DFT results

compound	symmetry	system	method	conduction band minimum below the vacuum level [eV]	expt.
InAl₂Sb₃ (indium aluminum antimonide)	No. 44	(100)-oriented surface, film thickness 6.7 Å	r2SCAN	4.66	-
Li₂HfF₆ (lithium hafnium fluoride)	No. 162	(10-10)-oriented surface, film thickness 4.3 Å	HSE06@PBE	1.03	-
gamma-InSe	R3m	sheet, 1 layer	r2SCAN+D3(BJ)	4.25	InSe (layered, R3m): electron affinity 4.45 eV (few layers)
alpha-Sn	No. 227	(110)-oriented surface, film thickness: 4.7 Å, termination: H	LDA	3.99	-